Simulation summary

HSE06@PBE run on beryllium mercury zinc telluride (BeHgZnTe3) [Cm], (0 1 0) facet, 8.5 Å thick film finished: electron affinity χ = 3.27 eV
r2SCAN+D3(BJ) run on scandium chloride (ScCl3) [R-3] finished: a-axis length = 6.350 Å, c-axis length = 17.55 Å; vs observed: a = 6.384, c = 17.78 Å (BiI3 type)
PET-OMat-S (machine-learned potential) run on tetragonal rutile O2V, (1 0 0) facet, 9.2 Å thick film finished: surface energy σ = 1.03 J/m2
AM05 run on CuAu-I ordered InGaAs2 [P-4m2], Pb substituting for Ga, 1 in 8 finished: calculated energy gap between occupied and unoccupied states = 0.000 eV
HSEsol run on lead tin sulfide (Pb4SnS5) [I4/mmm], (1 0 0) facet, 8.5 Å thick film finished: calculated Eg = 1.70 eV; vs observed: bulk Pb0.8Sn0.2S (alloy, Pnma): band gap = 1.22 eV (295 K, diffuse reflectance)
HSE run on zinc-blende HgS, (1 1 0) facet, 22.9 Å thick film finished: calculated lowest direct bandgap = 0.852 eV; vs observed: HgS (F-43m): optical gap = 0.54 eV (film, absorption edge from transmission and reflection)
LDA run on W, (1 1 0) facet, 6.8 Å thick film (remark: doubtful: it includes the strain energy of another functional's geometry) finished: surface energy σ = 3.74 J/m2; vs observed: W (Im-3m): mean surface energy = 2.8 J/m² (solid-vapor surface)
PET-OMAD-S (machine-learned potential) run on hafnium titanium nitride (HfTiN2) [P4/nmm], (1 0 0) facet, 4.7 Å thick film finished: surface energy σ = 2.96 J/m2